| Formula | Space group | Theory | Highest mode slope [cm-1/GPa] | Highest mode Gruneisen parameter | Least Gruneisen parameter of modes from 50 cm-1 | Bulk modulus [GPa] | experiment |
|---|---|---|---|---|---|---|---|
| Ca2N8Si5 | Cc | r2SCAN meta-GGA | 6.0 | 0.95 | -3.1 | 174 | - |
| hcp hafnium | - | r2SCAN meta-GGA | 3.5 | 4.20 | 0.1 | 111 | bulk modulus 112.9 GPa (hcp (alpha), high-pressure XRD) |
| K2NiF4-type C2S | - | r2SCAN meta-GGA | 8.8 | 2.04 | 0.44 | 172 | Ca2SiO4 (P21/c): bulk modulus 103 GPa (powder) |
| RhSi | P21/c | r2SCAN meta-GGA | 3.0 | 1.27 | -0.3 | 174 | - |